DFT results

Task: estimate the RPBE result for BaSrHf2O6 (barium strontium hafnium oxide) (No. 123) ((110) biaxial strain, ε = +0.8%).
Answer: V/N 15.0 Å³/atom

Q: What does DFT (r2SCAN) give for NaTaN2 (R-3m) (+1.5% biaxial strain in the (0001) plane)?
A: The V/N is 12.2 Å³/atom.

Q: What does DFT-PBEsol give for ZrWC (zirconium tungsten carbide) (No. 46)?
A: The V/N is 13.0 Å³/atom.

Task: estimate the PET-OMAD-S (machine-learned potential) result for Hf2Ti2C3N (R-3m) (-3% uniaxial strain along [0001]).
Answer: V/N 10.7 Å³/atom

Q: What does DFT-PBEsol give for pyrochlore-type lanthanum zirconate?
A: The V/N is 14.1 Å³/atom.
In experiments on it, the volume is 14.26 Å³/atom (diffraction).

Task: estimate the DFT-PBEsol result for TiCoTe4 (titanium cobalt telluride) (No. 10).
Answer: V/N 24.0 Å³/atom

Q: What does MACE-MPA-0 (machine-learned potential) give for In3Al3N4As2 (No. 156) ((0001) biaxial strain, ε = -0.75%)?
A: The V/N is 17.0 Å³/atom.

Q: What does GFN1-xTB (tight binding) give for Ge3Sn (No. 8)?
A: The V/N is 26.2 Å³/atom.

Q: What does MEAM (force field) give for hcp titanium ((0001) biaxial strain, ε = -0.5%)?
A: The V/N is 17.2 Å³/atom.
As measured, unstrained Ti (P63/mmc) has a volume of 17.66 Å³/atom (diffraction).

Task: estimate the PET-MAD-S 1.6 (machine-learned potential) result for RbYCdN2 (P-4m2).
Answer: V/N 23.7 Å³/atom

Task: estimate the DFT (r2SCAN) result for MgZnO2 (magnesium zinc oxide) (No. 99).
Answer: V/N 9.5 Å³/atom

Task: estimate the DFT (LDA) result for Re4SeTe7 (P3m1).
Answer: V/N 23.7 Å³/atom